DFT results

When NbMoNi₄Al₂ (space group P4/mmm) is calculated with AM05, the DOS near EF (about ±0.2 eV) is 0.624 states/eV per atom. When InAlSb2 (space group P3m1) (-0.5% biaxial strain in the (0001) plane) is calculated with WC, the reciprocal of the direction-averaged inverse hole effective mass is 0.091 m_e. When Ge₃Si (space group P4̄m2) is calculated with HSE06@PBE, the theoretical band-gap energy is 0.72 eV. When TiSnS₄ (space group P3̄m1) (+0.8% isotropic strain within the (0001) plane) is calculated with LDA, the atomic volume is 19.9 Å3/atom. We ran BLYP on La₂Co₂I (space group P6̄m2) (remark: doubtful: it includes the strain energy of another functional's geometry) and found that its E_f is -0.60 eV per atom. When YAlO₃ (space group R32) (+1% isotropic strain within the (0001) plane) is calculated with r2SCAN, the a-axis lattice constant is 5.401 Å, the cell length c is 13.62 Å, the theoretical density is 4.746 g/cm³, the average nearest-neighbor distance ⟨dNN⟩ is 2.014 Å, the shortest center-to-vertex distance in the Y coordination polyhedron is 2.151 Å and the longest Y–X distance (X = first-shell neighbor) is 2.410 Å. As measured, unstrained YAlO3 (perovskite, Pnma) has a density of 5.37 g/cm³ (single crystal). We ran PBE on Ga2AlN3 (space group Cm) (+3% uniaxial strain along [100]) and found that its theoretical band-gap energy is 2.08 eV. When Ga2AlN3 (alloy, P63mc) is measured, the band gap is 4.09 eV (film, photoluminescence peak). When GeSi5N8 (space group Pm) (-1% biaxial strain in the (001) plane) is calculated with PBEsol, the atomic volume is 10.6 Å3/atom.